Calculated properties

According to GGA-PBE, K$_4$ClF$_3$ [Pm$\bar{3}$m, No. 221] has an effective mass of electrons of 0.54 m_e. In experiments on Li (Fm-3m), the volume is 21.35 Å³/atom (diffraction). At the DFT-LDA level, Li [Fm-3m] shows a cell volume per atom of 19 Å^3/atom. Measurements on ZnTe (F-43m) find a volume of 28.22 Å³/atom (diffraction). At the GGA-PBEsol level, ZnTe [F-43m] shows a cell volume per atom of 28 Å^3/atom. According to DFT-LDA, TiP [P6$_3$/mmc, No. 194] has a cell volume per atom of 15 Å^3/atom. At the GGA-PBE level, rhombohedral TiBaO$_3$ [R3m, No. 160] (uniaxial strain ∥ [0001]: +1.5%) shows an E$_{strain}$ of 1.724 meV/atom and a uniaxial stress σ (positive in tension) of 2.696 GPa. When NbN (P63/mmc) is measured, the volume is 10.55 Å³/atom (diffraction). At the r²SCAN level, δ′-NbN [P63/mmc] shows a cell volume per atom of 11 Å^3/atom. According to PET-MAD-S 1.6 (machine-learned potential), Zn$_3$MgS$_4$ [P$\bar{4}$3m, No. 215] has an alloy formation enthalpy from the F$\bar{4}$3m parent compounds ZnS and MgS of 11.94 meV/atom. According to GGA-PBEsol, NiCuAl2 [R3m] has a bulk modulus B of 125 GPa. According to GGA-PBEsol, W$_2$TaMo [P4mm, No. 99] has a DOS within ~0.2 eV of E$_F$ of 0.421 states/eV per atom, a mean carrier speed at the Fermi energy of 7.520 10⁵ m/s, a G$_{Hill}$ of 128.3 GPa, a modulus of elasticity (Hill average) of 334.4 GPa, a C11 of 486.4 GPa and a C12 of 184.2 GPa. As measured, unstrained Y (P63/mmc) has a resistivity of 57 μΩ cm (298 K). According to GGA-PBEsol, hexagonal close-packed Y (+1.5% equibiaxial strain in (0001)) has a ρ(300 K) of 45 uOhm cm. In experiments on unstrained FeSe2 (Pnnm), the volume is 16.52 Å³/atom (198 K, diffraction). According to GGA-PBEsol, marcasite-type FeSe2 [Pnnm] (+1.2% biaxial strain in the (100) plane) has a cell volume per atom of 16 Å^3/atom. According to rSCAN, CaSr$_3$O$_4$ [Pm$\bar{3}$m, No. 221] (remark: doubtful: it includes the strain energy of another functional's geometry) has a ΔH$_f$ of -3.0 eV atom⁻¹.